First-principles data

We ran mBJ on Sc2GaB3N6 (space group Cm) and found that its computed minimum vertical band gap is 2.121 eV.
We ran HSE06@PBE on the tungsten molybdenum selenide WMoSe4 (space group P-3m1, trigonal) and found that its computed minimum vertical band gap is 1.916 eV. Experimentally, WMoSe4 (alloy, P63/mmc) has a smallest direct gap of 1.6 eV (80 K, reflectance).
We ran DFT (PBE) on the gallium aluminum arsenide Ga3AlAs4 (space group P3m1, trigonal) (external pressure of 3 GPa) and found that its computed minimum vertical band gap is 0.670 eV. In the lab, Ga0.75Al0.25As (alloy, F-43m) shows a band gap of 1.81 eV (film, 300 K, direct, reflectivity).
When the lithium indium oxide LiInO2 (space group P63/mmc, hexagonal) is calculated with DFT (PBEsol), the computed minimum vertical band gap is 1.893 eV.
When h-BN (space group P63/mmc) (+2% uniaxial strain along [11-20]) is calculated with GW (G0W0 from PBE), the computed minimum vertical band gap is 5.039 eV. Measurements on BN (hexagonal (layered), P63/mmc) find a smallest direct gap of 6.42 eV (film, 300 K, photocurrent excitation spectroscopy).
We ran DFT (PBE) on the mercury zinc telluride HgZnTe2 (space group P-4m2, tetragonal) (-3% uniaxial deformation along [001]) (remark: doubtful: the gap is so narrow that the bands may be crossed or inverted) and found that its computed minimum vertical band gap is 0.108 eV.
We ran DFT (PBE) on the barium strontium titanium oxide BaSrTi2O6 (space group Fm-3m, cubic) and found that its computed minimum vertical band gap is 1.876 eV. As measured, BaSrTi2O6 (alloy, Pm-3m) has a smallest direct gap of 3.96 eV (film, optical transmittance).
When Ga3SeS2 (space group C2/m, monoclinic) ((010) biaxial strain, ε∥ = +1.6%, ε⊥ = 0) is calculated with PBE+D3(BJ), the computed minimum vertical band gap is 1.137 eV.
We ran HSE03 on a freestanding sheet of indium gallium selenide InGaSe2 (constrained to the InGaS2 lattice) and found that its computed minimum vertical band gap is 2.562 eV.
When wurtzite MgTe (space group P63mc) (+0.8% biaxial strain in the (11-20) plane) is calculated with HSE06@PBE, the computed minimum vertical band gap is 3.053 eV. Experiment gives unstrained MgTe (β, wurtzite, P63mc) a band gap of 3.49 eV (direct).
We ran HSE06@PBE on Ga2AlSb3 (space group C2221) and found that its computed minimum vertical band gap is 1.067 eV.
When the indium phosphide InP (ε_biax = +1% in the (001) plane) is calculated with DFT (PBE), the computed minimum vertical band gap is 0.329 eV. In the lab, unstrained InP (F-43m) shows a band gap of 1.35 eV (300 K).
We ran HSEsol on GeSi2O6 (space group C222, orthorhombic) (+1.5% uniaxial deformation along [010]) and found that its computed minimum vertical band gap is 6.152 eV.
We ran DFT (PBE) on the aluminum hafnium vanadium oxide AlHf2VO8 (space group I-4, tetragonal) (ε_biax = +3.6% in the (001) plane) and found that its computed minimum vertical band gap is 1.643 eV.
We ran DFT-LDA on a freestanding sheet of Sb2STe2 (under an in-plane biaxial strain of +0.75%) and found that its computed minimum vertical band gap is 0.803 eV.
We ran WC on anatase HfO2 (space group I41/amd, tetragonal) (external pressure of 9 GPa) and found that its computed minimum vertical band gap is 4.640 eV. In the lab, HfO2 (phase not stated) at ambient pressure shows a smallest direct gap of 5.9 eV.
We ran DFT (PBE) on La2Cl3Br3 (space group Pm, monoclinic) and found that its computed minimum vertical band gap is 3.229 eV.
We ran HSE06@PBE on a sheet of InCl (on the lattice of InBr) and found that its computed minimum vertical band gap is 3.632 eV.
We ran GW (G0W0 from LDA) on CsCl-type CsF and found that its computed minimum vertical band gap is 9.157 eV.
We ran r²SCAN0 on YIn3Ga2N6 (space group P3m1) and found that its computed minimum vertical band gap is 3.004 eV.
We ran HSE06@PBE on the indium gallium aluminum oxide InGaAl2O6 (space group Cm, monoclinic) (-3% axial strain along [100] at fixed cross-section) and found that its computed minimum vertical band gap is 4.709 eV.
We ran DFT (PBEsol) on SbNbO4 (space group Cmmm, orthorhombic) (external pressure of 8 GPa) (remark: doubtful: the gap is so narrow that the bands may be crossed or inverted) and found that its computed minimum vertical band gap is 0.172 eV. When SbNbO4 (Pna21) at ambient pressure is measured, the band gap is 3.1 eV (powder).
We ran HSE06@PBE on the cesium lead chloride Cs4PbCl6 (space group R-3c, rhombohedral) and found that its computed minimum vertical band gap is 5.288 eV. When it is measured, the optical gap is 4.32 eV (polycrystal, optical absorption).
When the aluminum nitride AlN is calculated with rSCAN, the computed minimum vertical band gap is 4.951 eV. Experimentally, it has a band gap of 6.2 eV (adamantine, 300 K).